Computed values

| crystal | space group | system | measured | method | remark | result |
|---|---|---|---|---|---|---|
| KNCO | R3m | - | - | HISS | - | calculated minimum vertical band gap 6.712 eV |
| SiO₂ | - | (10-11) film, film thickness ~14 Å | - | HISS | - | calculated minimum vertical band gap 4.888 eV |
| ordered Na₀.₈Li₀.₂I(100) slab | Immm | 8.9 Å thick film | - | HSE12 | - | calculated minimum vertical band gap 4.597 eV |
| orthorhombic SiAs2 | Pbam | - | - | HISS | - | calculated minimum vertical band gap 2.036 eV |
| AgZn₂BO₄(100) slab | I-42m | 11.8 Å thick film | - | DFT (LDA) | - | calculated minimum vertical band gap 0.638 eV |
| Sr₂NF | - | (001) film, thickness ~13 Å, Cl replacing the outermost F atoms | - | DFT-HSE06 | - | calculated minimum vertical band gap 2.199 eV |
| Na₃BiO₄(010) slab | P2/c | 13.4 Å thick film | bulk Na3BiO4 (monoclinic, P2/c): band gap 2.61 eV (powder) | DFT-PBEsol | - | calculated minimum vertical band gap 1.029 eV |
| ordered Hf₀.₇₅Zr₀.₂₅S₀.₅Se₁.₅ | Pm | sheet, 1-layer | - | HSE06+D3 | - | calculated minimum vertical band gap 1.382 eV |
| ZrPt₂Se₅Te | Cm | sheet, 3 ML | - | rVV10 | - | calculated minimum vertical band gap 0.427 eV |
| NaAlSe2 | I4/mcm | - | - | DFT-HSE06 | - | calculated minimum vertical band gap 3.506 eV |
| BiIn2SbTe6 | Pm | - | - | HSE06+D3 | - | calculated minimum vertical band gap 0.642 eV |
| Sr₄SbBr₅(010) slab | C2/m | 9.2 Å thick film | - | DFT-r2SCAN | - | calculated minimum vertical band gap 1.435 eV |
| SnTeS₄ | Pmn2₁ | sheet, 4 ML | - | HISS | - | calculated minimum vertical band gap 1.725 eV; directionally averaged hole effective mass (harmonic mean) 0.519 mₑ |
| IrSbS(100) slab | Pca2₁ | 9.0 Å thick film | - | HISS | - | calculated minimum vertical band gap 1.114 eV |
| Fr₂PtH₂(100) slab | I4/mmm | 8.8 Å thick film | - | HISS | - | calculated minimum vertical band gap 1.645 eV |
| CaLaAsSe(11-20) slab | R3m | 6.4 Å thick film | - | HISS | - | calculated minimum vertical band gap 1.013 eV |
| InGaS₂Se | Cmc2₁ | sheet, 3 ML | - | HSE06+D3 | doubtful: the cell may not be fully relaxed | calculated minimum vertical band gap 2.746 eV |
| CdHg₂S₃(100) slab | Imm2 | 12.4 Å thick film | - | DFT-HSE06 | - | calculated minimum vertical band gap 1.559 eV |
| Nb₂Sn₃S₇Se₃ | Cm | sheet, 2 ML | - | HSE06+D3(BJ) | - | calculated minimum vertical band gap 0.465 eV |
| Sr2CaBN3 | P4/mmm | - | - | DFT (LDA) | - | calculated minimum vertical band gap 0.831 eV |
| YBiO₄ | C2/c | - | - | DFT-HSE06 | - | calculated minimum vertical band gap 2.562 eV |
| β-OsP₄(001) slab | P-1 | 18.7 Å thick film | bulk OsP4 (h, triclinic, P-1): band gap 0.6 eV (powder, 450 to 500 K, thermal gap, twice the resistivity activation energy, resistivity vs temperature) | SCAN | - | calculated minimum vertical band gap 0.733 eV |
| BaHfSe₃(001) slab | Cmcm | 7.8 Å thick film | - | DFT-HSE06 | - | calculated minimum vertical band gap 1.985 eV |
| stannite-type CuZn₂InS₄(100) slab | - | 10.8 Å thick film | - | DFT-HSE06 | - | calculated minimum vertical band gap 2.489 eV |
| CdTiTeO₆ | P312 | - | - | DFT-r2SCAN | - | calculated minimum vertical band gap 3.046 eV |
| Be2ZnSe3 | Cc | (010) surface, 5.6 Å film | - | GW (G0W0@PBEsol) | - | calculated minimum vertical band gap 4.111 eV |
| Tl₂Cu₂ZrS₄(010) slab | C2/m | 3.7 Å thick film | - | DFT-HSE06 | - | calculated minimum vertical band gap 1.814 eV |
| KAgC₂(110) slab | P4/mmm | 12.0 Å thick film | - | DFT-HSE06 | - | calculated minimum vertical band gap 3.551 eV |
| InAl₂P₂Sb | Imm2 | - | - | DFT-r2SCAN | - | calculated minimum vertical band gap 0.969 eV |
| KGeTe3 | P-1 | - | - | HSEsol+SOC | - | calculated minimum vertical band gap 1.395 eV |
| InBiS₂(010) slab | P2₁/m | 11.1 Å thick film | - | DFT-HSE06 | - | calculated minimum vertical band gap 1.102 eV |
| NaO | P63/mmc | (11-20) surface, 7.4 Å film | - | DFT-PBEsol | - | calculated minimum vertical band gap 1.679 eV |